Calculated properties

We ran PBEsol on Hf2 In5 Li4 Zn1 [I4/mmm] and found that its polycrystalline longitudinal sound velocity is 3.629 km/s, its polycrystalline shear wave velocity is 2.102 km/s and its elastic-constant Debye temperature TD is 264.1 K.
We ran rVV10 on Ge2Bi2Te5 [R3m] and found that its mean atomic volume is 33.5 A^3/atom.
We ran MACE-MPA-0+D3(BJ) (machine-learned potential) on Al3 As2 Ga1 Ge1 Se1 [Cm] and found that its compression modulus is 75 GPa.
We ran r²SCAN on Ba3Ta2O8 [R-3m] and found that its calculated bandgap is 5.22 eV.
We ran r2SCAN+D3(BJ) on K2ThBr6 [P-31m] and found that its mean atomic volume is 39.8 A^3/atom.
We ran MACE-MPA-0 (machine-learned potential) on Al1 Co2 Ni1 [P4/mmm] (P = 6 GPa) and found that its frequency of the lowest Γ-point optical mode (negative values denote imaginary frequencies) is 156.4 cm⁻¹.
We ran PBEsol on In2 Li1 P1 S2 [I4̄m2] and found that its elastic constant C13 is 35.91 GPa, its elastic constant C33 is 51.64 GPa, its elastic constant C44 is 26.53 GPa, its ν_VRH is 0.303, its polycrystalline longitudinal sound velocity is 4.349 km/s and its polycrystalline shear wave velocity is 2.312 km/s.
When Au1 Cu1 [P6̄m2] is calculated with AM05, the average DOS within approximately ±0.2 eV of the Fermi level is 0.312 states/eV per atom and the Fermi velocity averaged over the Fermi surface is 10.93 10⁵ m/s.
When O6 Sr3 Y2 [I4/mmm] is calculated with r2SCAN+D3(BJ)-ATM (remark: doubtful: it includes the strain energy of another functional's geometry), the E_f is -3.27 eV atom⁻¹.
We ran PBEsol on In1 Li1 S2 [R3̄m] and found that its Hill shear modulus is 35.97 GPa, its Young's modulus E in the Hill approximation is 88.27 GPa, its elastic constant C11 is 125.6 GPa, its elastic constant C12 is 35.86 GPa and its elastic constant C13 is 24.07 GPa.
When Cd1 Hg1 Se3 Zn1 [Cc] (+2% uniaxial strain parallel to [010]) is calculated with HSE06, the calculated bandgap is 1.03 eV.
When Al4 As3 Ga1 N2 [I4̄m2] is calculated with HSE06 (remark: without LO-TO splitting), the highest optical phonon frequency at Γ is 574 cm⁻¹.
We ran r2SCAN+D3(BJ) on Pd2In3 [P-3m1] and found that its mean atomic volume is 19.6 A^3/atom.
We ran PET-OMAD-S (machine-learned potential) on Ge2 Pt2 Y1 [I4/mmm] (remark: without LO-TO splitting) and found that its highest optical phonon frequency at Γ is 280 cm⁻¹.
We ran r²SCAN on Fr1 Sc1 Te2 [P6₃/mmc] and found that its me* is 0.60 mₑ.
When Bi1 Br1 S1 [P2₁/m] (-1.6% equibiaxial strain in (100)) is calculated with rVV10, the mean atomic volume is 30.5 A^3/atom. As measured, unstrained Bi1 Br1 S1 (Pnma) has a volume of 26.00 Å³/atom (diffraction).